First-principles data

Calculations on marcasite-type RuAs2 (Pnnm) with PBEsol yield a shear modulus (Hill average) of 114.9 GPa and a Young's modulus (Hill average) of 281.4 GPa.
With MACE-MPA-0 (machine-learned potential), we obtain for cubic BP a shear modulus (Hill average) of 94.78 GPa, a Young's modulus (Hill average) of 234.7 GPa, an elastic constant C11 of 213.5 GPa, an elastic constant C12 of 117.4 GPa, an elastic constant C44 of 149.1 GPa and a Poisson's ratio (Hill average) of 0.238. In the lab, it shows a shear modulus of 136 GPa, a Young's modulus of 362 GPa (polycrystal, nanoindentation), a C11 of 354 GPa (single crystal, picosecond interferometry at room temperature), a C12 of 100 GPa (zincblende, 298 K, Brillouin scattering), a C44 of 160 GPa (293 K) and a Poisson's ratio of 0.19.
Calculations on Pd2Lu2Si (P4/mbm) with PET-OMat-S (machine-learned potential) yield a shear modulus (Hill average) of 31.78 GPa, a Young's modulus (Hill average) of 85.99 GPa, an elastic constant C11 of 126.9 GPa, an elastic constant C12 of 88.02 GPa, an elastic constant C13 of 80.24 GPa and an elastic constant C33 of 126.2 GPa.
Calculations on ordered Hf0.5Zr0.5O2 (P21/m) with SevenNet-l3i5 (machine-learned potential) yield a shear modulus (Hill average) of 39.44 GPa, a Young's modulus (Hill average) of 108.0 GPa, a Poisson's ratio (Hill average) of 0.369, a longitudinal speed of sound in a polycrystal of 4.869 km/s, a transverse speed of sound in a polycrystal of 2.218 km/s and an elastic Debye temperature of 329.6 K.
With PET-OMat-S (machine-learned potential), we obtain for In3PAs2 (Imm2) a shear modulus (Hill average) of 27.67 GPa, a Young's modulus (Hill average) of 70.30 GPa, a Poisson's ratio (Hill average) of 0.270, a Vickers hardness (empirical estimate) of 4.179 GPa, a longitudinal speed of sound in a polycrystal of 4.154 km/s and a transverse speed of sound in a polycrystal of 2.331 km/s.
With PET-OMat-S (machine-learned potential), we obtain for In3AlAs3Bi (R3m) a shear modulus (Hill average) of 18.37 GPa, a Young's modulus (Hill average) of 48.41 GPa, an elastic constant C11 of 70.38 GPa, an elastic constant C12 of 28.61 GPa, an elastic constant C13 of 29.46 GPa and an elastic constant C33 of 83.00 GPa.
With PET-MAD-S 1.6+D3(BJ) (machine-learned potential), we obtain for PtCdH6 (R-3m) a shear modulus (Hill average) of 13.44 GPa, a Young's modulus (Hill average) of 33.42 GPa, an elastic constant C11 of 11.99 GPa, an elastic constant C12 of 2.63 GPa, an elastic constant C13 of 7.98 GPa and an elastic constant C33 of 263.0 GPa.
With SevenNet-l3i5 (machine-learned potential), we obtain for ZnO (Fm-3m) (on the lattice of NiO) a shear modulus (Hill average) of 79.24 GPa, a Young's modulus (Hill average) of 214.4 GPa, an elastic constant C11 of 355.8 GPa, an elastic constant C12 of 185.8 GPa, an elastic constant C44 of 75.59 GPa and a Poisson's ratio (Hill average) of 0.353. Measurements on unstrained ZnO (P63mc) find a Young's modulus of 116 GPa (ceramic, 298 K, 1.8% porosity) and a Poisson's ratio of 0.358 (single crystal). Measurements on unstrained ZnO (zincite, P63mc) find a shear modulus of 44.2 GPa (polycrystal, 298 K, 99% dense, ultrasonic interferometry).
With LDA, we obtain for MgBr2 (R-3m) (on the lattice of MgCl2) a shear modulus (Hill average) of 31.84 GPa, a Young's modulus (Hill average) of 83.38 GPa, an elastic constant C11 of 111.2 GPa, an elastic constant C12 of 50.56 GPa and an elastic constant C13 of 52.89 GPa.
With SevenNet-0 (machine-learned potential), we obtain for AlYO3 (Imma) a shear modulus (Hill average) of 86.58 GPa, a Young's modulus (Hill average) of 224.2 GPa, a Poisson's ratio (Hill average) of 0.295, a longitudinal speed of sound in a polycrystal of 7.553 km/s, a transverse speed of sound in a polycrystal of 4.075 km/s and an elastic Debye temperature of 619.6 K. In experiments on AlYO3 (perovskite structure, Pnma), the longitudinal speed of sound is 8.12 km/s (polycrystal) and the transverse speed of sound is 4.57 km/s (polycrystal).
With SevenNet-0 (machine-learned potential), we obtain for NbTiN2 (P4/mmm) a shear modulus (Hill average) of 96.38 GPa, a Young's modulus (Hill average) of 260.6 GPa, an elastic constant C11 of 430.0 GPa, an elastic constant C12 of 329.6 GPa, an elastic constant C13 of 129.6 GPa and an elastic constant C33 of 604.1 GPa.
Calculations on PbYPTe (P4/mmm) with MACE-MPA-0 (machine-learned potential) yield a shear modulus (Hill average) of 25.31 GPa, a Young's modulus (Hill average) of 65.70 GPa, an elastic constant C11 of 87.00 GPa, an elastic constant C12 of 50.81 GPa, an elastic constant C13 of 20.78 GPa and an elastic constant C33 of 129.8 GPa.
Calculations on zinc blende GaN with PBE yield a shear modulus (Hill average) of 101.7 GPa, a Young's modulus (Hill average) of 255.0 GPa, an elastic constant C11 of 253.4 GPa, an elastic constant C12 of 131.9 GPa and an elastic constant C44 of 143.7 GPa. Experimentally, GaN (F-43m) has a C11 of 285 GPa (4.7 K, picosecond acoustics). Experimentally, GaN (F-43m) has a Young's modulus of 293 GPa (film, Berkovich nanoindentation), a C12 of 149 GPa (film, 515 nm, 295 K, surface Brillouin scattering) and a C44 of 157.7 GPa (film, 515 nm, 295 K, surface Brillouin scattering). Experimentally, GaN (P63mc) has a shear modulus of 118 GPa.
Calculations on V (Im-3m) with MEAM (force field) yield a shear modulus (Hill average) of 52.25 GPa, a Young's modulus (Hill average) of 141.3 GPa, an elastic constant C11 of 233.0 GPa, an elastic constant C12 of 121.8 GPa and an elastic constant C44 of 50.11 GPa. When V (Im-3m) is measured, the shear modulus is 47 GPa (bcc), the Young's modulus is 127.6 GPa (A2), the C11 is 229 GPa (single crystal, 300 K), the C12 is 119 GPa (bcc) and the C44 is 42.6 GPa (bcc, 298 K).
With MACE-MPA-0 (machine-learned potential), we obtain for SnTiSe4 (I-4) a shear modulus (Hill average) of 2.44 GPa, a Young's modulus (Hill average) of 5.63 GPa, an elastic constant C11 of 6.35 GPa, an elastic constant C12 of -3.02 GPa, an elastic constant C13 of 2.83 GPa and an elastic constant C33 of 16.82 GPa.
With PET-MAD-S 1.6 (machine-learned potential), we obtain for AgAsF4 (Cmmm) a shear modulus (Hill average) of 8.63 GPa and a Young's modulus (Hill average) of 24.67 GPa.
With MACE-MPA-0 (machine-learned potential), we obtain for Ga2Co3Ag2Fe3 (P4mm) a shear modulus (Hill average) of 45.20 GPa, a Young's modulus (Hill average) of 120.6 GPa, an elastic constant C11 of 185.6 GPa, an elastic constant C12 of 86.35 GPa, an elastic constant C13 of 102.6 GPa and an elastic constant C33 of 141.9 GPa.
With PBE, we obtain for AlN (Fm-3m) a shear modulus (Hill average) of 218.4 GPa, a Young's modulus (Hill average) of 505.2 GPa, an elastic constant C11 of 413.8 GPa, an elastic constant C12 of 161.2 GPa and an elastic constant C44 of 315.1 GPa. Measurements on AlN (P63mc) find a shear modulus of 130 GPa. Measurements on AlN (hexagonal, P63mc) find a Young's modulus of 308 GPa (ceramic).
Calculations on In3GaTeSe3 (P3m1) with PBE+D3(BJ) yield a shear modulus (Hill average) of 14.26 GPa, a Young's modulus (Hill average) of 36.20 GPa, an elastic constant C11 of 60.57 GPa, an elastic constant C12 of 17.73 GPa, an elastic constant C13 of 12.31 GPa and an elastic constant C33 of 37.66 GPa.
With PET-OMat-S (machine-learned potential), we obtain for Cu a shear modulus (Hill average) of 48.92 GPa, a Young's modulus (Hill average) of 131.9 GPa, an elastic constant C11 of 177.9 GPa, an elastic constant C12 of 128.9 GPa, an elastic constant C44 of 77.51 GPa and a Poisson's ratio (Hill average) of 0.349. When it is measured, the shear modulus is 44 GPa (fcc), the Young's modulus is 120 GPa (293 K, soft), the C11 is 170 GPa (single crystal, 300 K, ultrasonic pulse-echo), the C12 is 122.1 GPa (single crystal, 298 K), the C44 is 75.4 GPa (fcc) and the Poisson's ratio is 0.33 (fcc, approximate).
Calculations on BiSbTe3 (P21/m) with PET-OMAD-S+D3(BJ) (machine-learned potential) yield a shear modulus (Hill average) of 20.23 GPa, a Young's modulus (Hill average) of 52.71 GPa and a Poisson's ratio (Hill average) of 0.303.
Calculations on R8 Si (R-3) with EDIP (force field) (remark: doubtful: it relaxed to a cell whose proportions differ from the given one's by over 8%) yield a shear modulus (Hill average) of 12.34 GPa, a Young's modulus (Hill average) of 35.58 GPa, an energy relative to the diamond structure of 272.3 meV/atom, a Poisson's ratio (Hill average) of 0.442, a Vickers hardness (empirical estimate) of 1.864 GPa and a longitudinal speed of sound in a polycrystal of 6.837 km/s. In the lab, Si (Fd-3m) shows a shear modulus of 64.1 GPa, a Young's modulus of 169 GPa (along cantilever length) and a longitudinal speed of sound of 8430 m/s. In the lab, Si (cubic, Fd-3m) shows a Knoop hardness of 1150 kgf/mm² (298 K). In the lab, Si (diamond, Fd-3m) shows a Poisson's ratio of 0.22 (single crystal).
With PET-MAD-S 1.6 (machine-learned potential), we obtain for TaZrSi2 (Cmmm) a shear modulus (Hill average) of 37.69 GPa, a Young's modulus (Hill average) of 103.2 GPa, a Poisson's ratio (Hill average) of 0.369, a longitudinal speed of sound in a polycrystal of 4.761 km/s, a transverse speed of sound in a polycrystal of 2.167 km/s and an elastic Debye temperature of 282.9 K.
Calculations on In4AlN5 (R3m) with MACE-MPA-0 (machine-learned potential) yield a shear modulus (Hill average) of 51.74 GPa, a Young's modulus (Hill average) of 136.3 GPa, an elastic constant C11 of 202.1 GPa, an elastic constant C12 of 84.61 GPa, an elastic constant C13 of 75.36 GPa and an elastic constant C33 of 250.4 GPa.